Computed values

PRhF₆ in R3̄ / HISS / calculated band gap Eg: 4.45 eV
NiRhAl2 in Fm-3m / HSE06 (remark: without LO-TO splitting) / highest-frequency Γ mode without LO–TO splitting: 334 cm^-1
TaW₂B₆ in R3̄m, -1.5% uniaxial strain along [11-20] / LDA / electronic density of states near the Fermi level (within about 0.2 eV): 0.307 states/eV per atom
SrAgCuGe₂ in I4̄m2 / r2SCAN / crystallographic density Dx: 6.707 g/cc / average nearest-neighbor distance: 2.703 Å / lattice parameter a: 4.368 Å / c: 10.49 Å / mean bond length between the Ag site and its 4 nearest neighbours: 2.576 Å
BaSrGaGe in Amm2 / HSE06 / calculated band gap Eg: 0.00 eV
BaSrCl4 in R-3m / SevenNet-l3i5 (machine-learned potential) / B0: 31 GPa
Ba₂SnOS₃ in Immm / MS-PBEl / calculated band gap Eg: 1.00 eV
K₂WO₂F₄ in C2/m / r²SCAN+D3(BJ) / lowest zone-centre optic mode frequency (negative when imaginary): 45.65 cm^-1 / relative permittivity εr (electronic contribution, averaged over directions): 2.545 / isotropically averaged refractive index n(λ → ∞): 1.595
LuFCl₂ in C2/c, at 12 GPa / BLYP+D3 / calculated band gap Eg: 4.58 eV
Cu₃PtGa₄ in P4/mmm, on the lattice of Ir3PtGa4 / LDA / electronic density of states near the Fermi level (within about 0.2 eV): 0.369 states/eV per atom
ordered Mg₀.₂₅Zn₀.₇₅O in P4̄m2, +1% biaxial strain in the (001) plane / vdW-DF2 / V/N: 12.9 Å3/atom
Hf₂TiN₂ in R3̄m, +2.25% shear strain between [0001] and [1-100] / r2SCAN / energy relative to the unstrained structure: 2.676 meV per atom / tangential stress: 2.836 GPa
KScS₂ in P3̄m1 / PBEsol / elastic constant C13: 23.54 GPa / elastic constant C33: 110.6 GPa / elastic constant C44: 25.70 GPa / VRH Poisson's ratio: 0.252 / aggregate compressional wave velocity VP: 5.852 km/s / transverse elastic wave velocity in the polycrystal: 3.372 km/s
KRbH₂I₄ in I422 / PBEsol / V/N: 35.2 Å3/atom
chalcopyrite CuAlSe₂ in I4̄2d / r2SCAN / calculated minimum direct band gap: 1.500 eV [measured: band gap = 2.72 eV (298 K, direct)]
Hf2Pt2AlSb in I-42d / revPBE0 / calculated band gap Eg: 2.01 eV
Fr₆S₂IBr in P6̄m2 / HSE12 / V/N: 56.3 Å3/atom
Zn₇S₃Te₄ in Imm2 / HSE06 / maximum distance from S to its first-shell neighbors: 2.461 Å
YPt₂Cu in I4/mmm / PBEsol / orientation-averaged ρλ product: 14.60 10⁻¹⁶ Ω m² / in-plane ρλ product: 14.69 10⁻¹⁶ Ω m² / product of resistivity and electron mean free path along the c direction: 14.41 10⁻¹⁶ Ω m² / VRH Poisson's ratio: 0.347 / aggregate compressional wave velocity VP: 4.133 km/s / transverse elastic wave velocity in the polycrystal: 2.002 km/s
MoB in I41/amd / rSCAN (remark: doubtful: it includes the strain energy of another functional's geometry) / E_form: -0.52 eV/atom [measured: formation enthalpy = -103.9 kJ/mol (powder, 298 K)]
MgPbF₆ in R3̄, on the lattice of CdPbF6 / r2SCAN (remark: without LO-TO splitting) / highest-frequency Γ mode without LO–TO splitting: 549 cm^-1
LaAuSe₂ in Pnnm / SevenNet-l3i5 (machine-learned potential) / E_form: -1.29 eV/atom
PtZn₃ in P6̄m2 / PBEsol / electronic density of states near the Fermi level (within about 0.2 eV): 0.366 states/eV per atom / average electron speed at the Fermi level: 7.537 10⁵ m/s / isotropic shear modulus μ (Hill approximation): 44.98 GPa / Hill Young's modulus EH: 120.8 GPa / elastic constant C11: 179.8 GPa / elastic constant C12: 94.56 GPa
SrH₂PbO₂BrCl in Cm, +1% uniaxial strain along [100] / r2SCAN / energy relative to the unstrained structure: 0.205 meV per atom / longitudinal stress in uniaxial tension (+) or compression (−): 0.344 GPa
IrPtGe in F4̄3m / SCAN / electronic density of states near the Fermi level (within about 0.2 eV): 0.276 states/eV per atom / average electron speed at the Fermi level: 11.29 10⁵ m/s
In3AlAsP3 in Pmm2 / r²SCAN0+SOC / calculated minimum direct band gap: 2.652 eV
Mo₃N in P6̄m2 / PBEsol / calculated band gap Eg: 0.00 eV
PdCuZn₂ in P4/mmm / LDA / electronic density of states near the Fermi level (within about 0.2 eV): 0.322 states/eV per atom / average electron speed at the Fermi level: 8.671 10⁵ m/s
Fr₂Na₃BrCl₄ in Cm / r2SCAN / relative permittivity εr (electronic contribution, averaged over directions): 2.505 / isotropically averaged refractive index n(λ → ∞): 1.583
HfTiNbAu in P4mm / HSE06 / calculated band gap Eg: 0.00 eV
Y4RuZn3 in P4/mmm / HSE06 / E_form: -0.44 eV/atom
SrAuSb in P6̄m2 / SevenNet-l3i5 (machine-learned potential) / isotropic shear modulus μ (Hill approximation): 14.71 GPa / Hill Young's modulus EH: 39.07 GPa / elastic constant C11: 87.00 GPa / elastic constant C12: 51.23 GPa / elastic constant C13: 16.38 GPa / elastic constant C33: 41.30 GPa